K$_{2}$ZrF$_{6}$ (potassium hexafluorozirconate) (I4/mmm) by HSE -> calculated bandgap energy 8.58 eV
CsLi$_{2}$O$_{3}$H$_{3}$ (P2$_{1}$/m) by HSE -> calculated bandgap energy 6.15 eV
VTlK$_{2}$S$_{4}$ (I$\bar{4}$2m) by DD-r²SCANH with spin-orbit coupling -> calculated bandgap energy 3.12 eV
Ag$_{3}$PS$_{4}$ (silver thiophosphate) (R3) by r²SCANh -> calculated bandgap energy 2.08 eV [experiment: Ag3PS4 (Pmn21): band gap = 2.43 eV (powder, diffuse reflectance)]
Co$_{2}$CaO$_{4}$ (P2$_{1}$/m) by r²SCAN+U -> calculated bandgap energy 2.75 eV
AgYTe$_{2}$ (R$\bar{3}$m) by an optimally tuned hybrid with spin-orbit coupling -> calculated bandgap energy 1.42 eV
InPd$_{2}$Er (Fm$\bar{3}$m) by r²SCAN (remark: 4f levels left out) -> calculated bandgap energy 0.00 eV
Pb2YF7 (P1) by r²SCANh -> calculated bandgap energy 5.72 eV
Cu$_{11}$S$_{8}$ (R3m), non-spin-polarized by r²SCAN -> calculated bandgap energy 0.00 eV
BeCaGe (P$\bar{6}$m2) by r²SCAN -> calculated bandgap energy 0.00 eV
Hg$_{2}$OI (P2/m) by DD-r²SCANH with spin-orbit coupling -> calculated bandgap energy 2.65 eV
K2NiF4-type MgRb$_{2}$F$_{4}$ by HSE -> calculated bandgap energy 8.45 eV